First-principles data

Calculations on Zn2SiO4 phase III ((010) in-plane biaxial strain of +0.5%) with r2SCAN yield an average volume per atom of 12.4 Å^3/atom. Experiment gives unstrained Zn2SiO4 (R-3) a volume of 12.52 Å³/atom (diffraction).